Simulation summary

compound	symmetry	system	theory	calculated widest gap near the Fermi level [eV]	calculated gap between filled and empty levels [eV]	experimental value
wurtzite-derived Zn<sub>2</sub>PN<sub>3</sub>	-	Sb incorporated on the P sublattice (Sb<sub>P</sub>), with 12.5% antimony	DFT-LDA	2.277	2.277	undoped Zn2PN3 (Cmc21): band gap 4.2 eV (powder, N K-edge X-ray emission and absorption spectroscopy)
Ag2 As1 Cu1 O4	No. 1	-	HISS	1.715	1.715	-